Simulation summary

DFT (LDA) predicts that wurtzite MgS [P63mc] has an elastic stiffness c33 of 71.86 GPa, an elastic stiffness c44 of 17.85 GPa, a ν$_{VRH}$ of 0.370, a longitudinal sound speed in the polycrystalline material of 6.236 km/s, a v$_t$ (polycrystal) of 2.833 km/s and a θ$_D$ from the mean sound velocity of 337.7 K. Experimentally, RuO2 (P42/mnm) has a volume of 10.45 Å³/atom (diffraction). DFT-r2SCAN gives rutile ruthenia a mean atomic volume of 10.4 Å³ per atom. DFT-HSE06 gives Nb$_4$Hf [C2/m] (at the lattice parameters of TiNb$_4$) a mean density of states in a window of roughly ±0.2 eV centred on E$_F$ of 1.006 states/eV per atom. DFT (LDA) gives NaInSb [P1] a mean atomic volume of 29.2 Å³ per atom. DFT-PBEsol predicts that Li$_3$PTe$_2$S$_2$ [Pc] (remark: doubtful) has a harmonic average of the effective mass of holes over crystal directions of 0.960 m_0. PBEsol+D3(BJ) predicts that Zn3HgSe4 [Pmm2] (Pm order) (remark: doubtful: it includes the strain energy of another functional's geometry) has a ΔE vs. Pmm2 order of 0.024 meV per atom. MACE-MPA-0 (machine-learned potential) gives Ta2Al3 [I4/mmm] a mean atomic volume of 16.5 Å³ per atom. MS-B86bl predicts that Lu5HfN6 [C2/m] has a mean density of states in a window of roughly ±0.4 eV centred on E$_F$ of 0.111 states/eV per atom.